Simulation summary

[r²SCAN+rVV10] Rh2S5Zr (P3, #143): calculated min. direct gap = 0.30 eV
[HSE06] B3C10N3 (Cm, #8): calculated min. direct gap = 0.73 eV
[HSE06] Rb3S4V (I-43m, #217): calculated min. direct gap = 2.61 eV, calculated SOC-corrected band gap = 2.60 eV
[HSE06] MgZn3O4 (Pm-3m): calculated min. direct gap = 4.29 eV; vs measured: Mg0.25Zn0.75O (alloy, wurtzite, P63mc): band gap 3.8 eV (film, 300 K, optical absorption)
[HSE06] CaMgSi (F-43m, #216): calculated min. direct gap = 1.69 eV; vs measured: CaMgSi (Pnma): band gap 0.26 eV (photoemission)
[HSE06] Cr2Ge3O10 (Cm, #8): calculated min. direct gap = 1.43 eV
[HSE06] AlO4P (I-4, #82): calculated min. direct gap = 7.37 eV
[HSE06+D3] IrO7V2 (Pa-3, #205): calculated min. direct gap = 0.94 eV, calculated density = 4.38 g cm⁻³
[r²SCAN] HfO6Zr2 (P21/c, #14): calculated min. direct gap = 4.21 eV
[r²SCAN+rVV10] Cd5Hg3Te9Tl2 (Cm, #8): calculated min. direct gap = 0.70 eV
[r²SCAN] B1 BrRb: calculated min. direct gap = 4.89 eV; vs measured: band gap 7.4 eV (rocksalt)
[HSE06] CaCl6Zn2 (P-31m, #162): calculated min. direct gap = 5.89 eV